First-principles data

DFT-HSE06 predicts that a silver dopant on a mercury site (next to 1 Cl and 1 P) in Hg₂PCl₂ (space group C2/m, monoclinic) (1 in every 12 substituted) (remark: doubtful: it includes the strain energy of another functional's geometry) has an energy of substitution of 1.09 eV.

DFT-PBEsol gives a neutral phosphorus vacancy (site 4 of 6) in In₃Ga₅P₈ (space group Pmm2, orthorhombic) (32-atom supercell, referenced to the pure elements) an E_form of 3.15 eV.

r2SCAN+D3(BJ)-ATM+SOC predicts that a (100)-oriented Ti₃Ta surface (space group Imm2, orthorhombic) (d_slab = 8.4 Å) has a mean density of states in a window of roughly ±0.2 eV centred on EF of 1.297 states/eV per atom.

DFT-r2SCAN predicts that a scandium dopant on a tellurium site (3-fold site) in Ga₂Te₅ (space group I4/m, tetragonal) (1 in every 20 substituted) has a cell spin magnetic moment of 1 μ_B and a maximum local spin moment of 0.301 μ_B.

DFT (LDA) predicts that InAl3SbAs3 (space group P1) (remark: doubtful: it includes the strain energy of another functional's geometry) has a mixing energy relative to InAl₃Sb₄ and InAl₃As₄ in the Cm structure of 19.79 meV atom⁻¹.

DFT (LDA) gives a (100)-oriented TaCoNi surface (space group I4mm, tetragonal) (d_slab = 6.2 Å) a mean density of states in a window of roughly ±0.2 eV centred on EF of 0.992 states/eV per atom, a spin polarization near the Fermi level of -16.29 % and a maximum local spin moment of 0.558 μ_B.

r2SCAN+rVV10 gives a freestanding sheet of MnIrCl₆ (space group C2, monoclinic) (2 ML) a ⟨dNN⟩ of 2.338 Å, a vertical distance between the top and bottom atoms of 8.590 Å and a mean interlayer spacing ⟨d⟩ of 5.734 Å.

HSE12s gives a (100)-oriented AcOBr surface (space group P4/nmm, tetragonal) (d_slab = 10.7 Å) an ionization energy of 6.26 eV.

MACE-MPA-0 (machine-learned potential) gives a neutral Pt vacancy (next to 12 Ni) in MnPt3Ni8 (space group P2/m) (24-atom cell, from the pure elements) an E_form of 2.06 eV.

r2SCAN+rVV10 gives a freestanding sheet of SnCl₂ (space group C2/m, monoclinic) (1 layer thick) an average electron effective mass of 0.57 mₑ.

PET-OMat-S (machine-learned potential) predicts that a platinum dopant on a palladium site in CaPd₂Zn₂ (space group P4/mbm, tetragonal) (1 in every 12 substituted) has an energy of substitution of -0.34 eV.

BEEF-vdW predicts that a germanium dopant on an arsenic site in Sb₄AsTe₇ (space group P3̄m1, trigonal) (1 in every 4 substituted) has an energy of substitution of -0.64 eV.

DFT-PBEsol predicts that a neutral ruthenium vacancy in V₃RuRh₄ (space group Amm2, orthorhombic) (32-atom supercell, referenced to the pure elements) has an E_form of 2.40 eV.

DFT-HSE06 gives a (001)-oriented Pt₂Pd₅ surface (space group C2/m, monoclinic) (d_slab = 6.1 Å) a mean density of states in a window of roughly ±0.2 eV centred on EF of 0.915 states/eV per atom.

DFT-PBEsol gives a (001)-oriented Mo₃Pd₂N surface (space group P4₁32, cubic) (d_slab = 6.8 Å) a γ_surf of 2.97 J/m2.

PET-OMat-S (machine-learned potential) predicts that Cd₄SnS₄Se (space group R3m, rhombohedral) has a bulk elastic modulus of 62 GPa.

DFT-HSE06 gives FeCo₄Ni₃B₄ (space group Amm2, orthorhombic) a maximum local spin moment of 2.996 μ_B.

DFT-r2SCAN gives a (001)-oriented tetragonal CsO₂ surface (space group I4/mmm, tetragonal) (d_slab = 17.9 Å) a γ_surf of 0.14 J/m2.

r2SCAN-L predicts that a (110)-oriented L21 ScPd₂Ga surface (d_slab = 20.0 Å) has a mean density of states in a window of roughly ±0.2 eV centred on EF of 0.533 states/eV per atom.

DFT-PBEsol gives a (101̄0)-oriented La₂Ir surface (space group P3̄m1, trigonal) (d_slab = 14.6 Å) a workfunction of 2.65 eV.

GAM predicts that a (010)-oriented Pd₃CuZn surface (space group Cmcm, orthorhombic) (d_slab = 8.3 Å) (remark: doubtful: it includes the strain energy of another functional's geometry) has a γ_surf of 1.26 J/m2.

When TaSi2 (P6422) is measured, the volume is 14.47 Å³/atom (diffraction). DFT-HSE06 predicts that TaSi₂ (space group I4/mmm, tetragonal) has an atomic volume of 14.5 Å^3/atom.

DFT-HSE06 predicts that Zr₄Pd₄In₂BiSb (space group I4̄, tetragonal) has a calculated Eg of 0.63 eV.

DFT-r2SCAN predicts that a (112̄0)-oriented TiSe surface (space group P6̄m2, hexagonal) (d_slab = 11.8 Å) has a workfunction of 3.76 eV.

PET-OMat-S (machine-learned potential) gives B₂Al₃In₃Sb₄As₄ (space group C2, monoclinic) an atomic volume of 25.9 Å^3/atom.

DFT-HSE06 predicts that a neutral phosphorus-on-copper antisite defect in ScCu₄P₂ (space group P4₂/mnm, tetragonal) (28-atom supercell, referenced to the pure elements) (remark: doubtful: it includes the strain energy of another functional's geometry) has an E_form of 2.03 eV.

DFT-HSE06 gives the (001) surface of RbInPo (space group Cmcm) (8.3 Å film) an electron affinity (EA) of 2.74 eV.

DFT-r2SCAN gives RuPtNi₂ (space group I4̄m2, tetragonal) an atomic volume of 12.4 Å^3/atom.

SOGGA predicts that AuCu₂AlS₄ (space group I4̄2m, tetragonal) has a mean density of states in a window of roughly ±0.4 eV centred on EF of 0.599 states/eV per atom.

PET-OMat-S (machine-learned potential) predicts that Ta8Pt (space group I4/mmm) has a lowest optical-branch frequency at the BZ center (negative for an imaginary mode) of 86.98 cm-1.

EV93 gives an indium dopant on a zinc site (site 3 of 3) in Zn₃S₂Se (space group Cmc2₁, orthorhombic) (with 16.7% indium) (remark: doubtful: the moment doesn't fit the electron count, so bands are partly filled on this k-mesh) a cell spin magnetic moment of 0.860 μ_B and a maximum local spin moment of 0.267 μ_B.

PET-OMAD-S (machine-learned potential) gives Ca₂Au₁₀AlGa (space group P4̄m2, tetragonal) an atomic volume of 18.4 Å^3/atom.